formula	symmetry	functional	volume [Å³/atom]	measured
Nb6PbSi	F4132	DFT-r2SCAN	18.0	-
tetragonal silver iodide	-	optB86b-vdW	30.9	AgI (P6mm): volume = 34.45 Å³/atom (diffraction)
magnesium molybdenum oxide (MgMo2O5)	Cmcm	r2SCAN+U	12.6	-
CuAu-type HgZr	-	DFT-PBEsol	20.5	volume = 20.65 Å³/atom (diffraction)
Y-Rh compound Y4Rh3	R-3m	DFT-r2SCAN	22.5	-
Mg-Zr-Ag-In compound Mg5ZrAg4In2	P4/mmm	DFT-r2SCAN	19.3	-
tetragonal aluminum sulfide	-	r2SCANh	18.5	-
strontium bismuth titanium oxide (SrBiTi2O6)	Fm-3m	DFT-r2SCAN	12.1	-